First-principles data

When Cs2GeClBr3 [Immm] (-3% biaxial strain in the (001) plane, other dimensions held) is calculated with PBEsol, the hole mass (harmonic mean over directions) is 0.112 m_e, the energy relative to the unstrained cell is 12.15 meV/atom and the mean in-plane stress, positive in tension is -1.911 GPa.
When C7H13ClN2O5 [P21/c] (+1.2% shear strain between [001] and [010]) is calculated with LDA, the mean electron effective mass is 3.63 electron masses.
When KPH [P1] (+3% uniaxial strain along [100], other dimensions held) is calculated with HSE06, the calculated band gap is 2.86 eV.
We ran GW (G0W0 from PBEsol) on Ge2H12B2N2 [P21/c] (at 4 GPa) and found that its calculated smallest direct gap is 5.351 eV.
We ran HSE06 on Co5Cu7 [Cmmm] and found that its calculated band gap is 0.00 eV.
When PbSi5Ge6 [C222] is calculated with LDA, the formation energy is 0.10 eV per atom.
We ran PBEsol on MgPt2 [Fd-3m] (on the lattice of MgNi2) and found that its density of states within about 0.2 eV of the Fermi level is 0.591 states/eV per atom.
We ran LDA on HfTiN2H2 [P4mm] and found that its formation energy is -1.04 eV per atom.
When TiNbNi2Cd2 [P-3m1] is calculated with v2-sregTM, the density of states within about 0.2 eV of the Fermi level is 0.547 states/eV per atom.
When Au4Si [I-42m] is calculated with r²SCAN+rVV10 (remark: doubtful: it includes the strain energy of another functional's geometry), the formation energy is -0.01 eV per atom.
We ran HSE06+D3 on C18H10Cl2N2 [P21/c] (remark: doubtful: two programs disagree under rVV10) and found that its lattice constant c is 7.948 Å. Experimentally, it has a = 14.73, b = 5.803, c = 7.654 Å (single crystal, 113 K, single-crystal X-ray diffraction, on the paper's own axes).
We ran HSE06 on Rb2WBr6 [Fm-3m] and found that its calculated band gap is 0.00 eV.
We ran TM on Pb6S2SeTe3 [C2/m] (remark: doubtful: it includes the strain energy of another functional's geometry) and found that its formation energy is -0.47 eV per atom.
When PbBi2Te2Se2 [P2/m] is calculated with revTPSS, the calculated smallest direct gap is 0.442 eV.
When InAl2 [I4/mmm] is calculated with MACE-MPA-0 (machine-learned potential), the volume is 19.9 Å³ per atom.
When CoAgCu5 [R3m] is calculated with SevenNet-0 (machine-learned potential), the formation energy is 0.13 eV per atom.